Crystal; Space group; System; Theory; Remark; Result; experiment
BBaHSi; P3m1; -; GGA-PBEsol; without LO-TO splitting; top zone-centre optical mode 1974 1/cm; -
LaNi2Si; R-3m; applied [0001]–[11-20] shear of +3.38%; SCAN; -; "density of states within about 0.2 eV of the Fermi energy 0.584 states/eV per atom; Fermi velocity averaged over the Fermi surface 4.729 10⁵ m/s"; -
NaCl-type HgO; -; -; GGA-PBE; -; relative energy vs. the sphalerite-type polymorph 46.61 meV atom⁻¹; -
Ni2CN; P4/mmm; -; PET-OMat-S (machine-learned potential); without LO-TO splitting; top zone-centre optical mode 291 1/cm; -
1T-Se2Ti; P-3m1; biaxially strained by -2.4% in the (0001) plane; PBE+D3(BJ); -; "a-axis lattice constant 3.398 angstrom; unit-cell edge length c 5.943 angstrom; ρ 5.751 g/cm3; avg. NN distance rNN 2.526 angstrom; minimum distance from Se to its nearest neighbors 2.526 angstrom; longest Se–X distance (X = first-shell neighbor) 2.526 angstrom"; "unstrained Se2Ti (CdI2 type, P-3m1): a = 3.53, c = 6 Å; unstrained Se2Ti (hexagonal, P-3m1): density 5.26 g/cm³"
tetradymite-type Sb2SeTe2; -; biaxially strained by +1.6% in the (0001) plane; PBE+D3(BJ); -; atomic volume 30.1 Å³/atom; unstrained Sb2SeTe2 (R-3m): volume 30.32 Å³/atom (302 K, diffraction)
cubic BaO3Zr; -; -; PET-OMat-S (machine-learned potential); -; atomic volume 15.2 Å³/atom; volume 14.73 Å³/atom (diffraction)
Ba2InO6Ta; Fm-3m; -; DFT-LDA; -; calculated Eg^dir 4.106 eV; -
In2Li2S3Se; C2; -; r²SCAN+D3(BJ)-ATM; -; effective mass of electrons 0.30 m₀; -
In4SSe2Te; Fmm2; biaxially strained by -1% in the (001) plane; LAK; -; calculated Eg^dir 0.323 eV; -
SiC3; Pmm2; at 8 GPa; r²SCAN; -; density of states within about 0.2 eV of the Fermi energy 0.062 states/eV per atom; -
BaO3Ti; Pm-3m; lattice parameters set to SrTiO3 values; GGA-PBE; -; "avg. NN distance rNN 2.134 angstrom; average nearest-neighbor distance at the 12-coordinate Ba site 2.787 angstrom"; -
InSe; -; 2D sheet, biaxially strained in plane by +3%; HSE06@PBE; -; calculated Eg^dir 2.584 eV; -
ScInGa2O6; Cm; -; HSE; -; calculated Eg^dir 3.554 eV; -
Mo3IrO8; R-3; -0.8% biaxial strain in the (0001) plane; r²SCAN; -; magnetization M 0.42 μ_B/atom; -
cubic SrHfO3; Pm-3m; -; rev-vdW-DF2; without LO-TO splitting; top zone-centre optical mode 558 1/cm; -
O2Ti; P3221; -; HSE; -; calculated Eg 5.06 eV; O2Ti (I41/amd): band gap 3.17 eV (powder, 295 K, diffuse reflectance)
BrSSb; Pnma; biaxially strained by +0.75% in the (001) plane; PET-OMAD-S+D3(BJ) (machine-learned potential); -; "strain energy 0.456 meV atom⁻¹; avg. in-plane stress (+ = tension) 0.399 GPa"; -
Bi2S3; -; sheet; LAK; -; CBM depth below vacuum 5.17 eV; -
Al4Ni3Pt; R3; +0.5% axial strain in the [0001] direction; AM05; -; calculated Eg 0.00 eV; -
LaSiGeTaO8; I-4m2; +1.5% biaxial strain in the (100) plane; GGA-PBEsol; -; "unit-cell edge length c 6.224 angstrom; ρ 6.018 g/cm3; avg. NN distance rNN 1.810 angstrom; minimum distance from O to its nearest neighbors 1.678 angstrom; longest O–X distance (X = first-shell neighbor) 1.780 angstrom; out-of-plane strain normal to (100) -0.828 %"; -
Si2Sn; Fm-3m; -; PET-OMAD-S (machine-learned potential); -; ΔE (vs. Imm2 phase) 592.9 meV atom⁻¹; -
L12 ScGa3; Pm-3m; -; GGA-PBE; -; lowest zone-center optical phonon frequency (negative if imaginary) 128.6 1/cm; -
C2CdSc4Sn; P-6m2; -; SevenNet-l3i5 (machine-learned potential); -; stiffness matrix element C44 43.14 GPa; -
Li2TaTe2; P-4m2; -; GGA-PBEsol; -; density of states within about 0.2 eV of the Fermi energy 0.776 states/eV per atom; -
SiZr2GeO8; Pmm2; at 1 GPa; PBE+D3(BJ); -; "a-axis lattice constant 3.213 angstrom; unit-cell parameter b 3.564 angstrom; unit-cell edge length c 10.99 angstrom; ρ 5.426 g/cm3; avg. NN distance rNN 1.913 angstrom; minimum distance from Zr to its nearest neighbors 1.958 angstrom"; -
Co5Pd; P-6m2; -; r²SCAN; doubtful: it includes the strain energy of another functional's geometry; E_form 0.05 eV/atom; -
Hg3MgS6Zn2; P3m1; -; GGA-PBEsol; -; calculated Eg 0.25 eV; -
GeIr4Si; P-6m2; -; MACE-MPA-0 (machine-learned potential); -; "stiffness matrix element C11 351.9 GPa; stiffness matrix element C12 447.8 GPa; stiffness matrix element C13 235.7 GPa; stiffness matrix element C33 391.6 GPa; stiffness matrix element C44 54.33 GPa"; -
Ag2NiSn; F-43m; -1% axial strain in the [001] direction; PET-MAD-S 1.6 (machine-learned potential); -; atomic volume 16.4 Å³/atom; -
delta-Al3Ni2; -; -; PET-OMAD-S (machine-learned potential); -; atomic volume 13.5 Å³/atom; -
4H-GaSe; -; -; r²SCAN+rVV10; -; ΔE (vs. P-6m2 phase) 0.00 meV atom⁻¹; -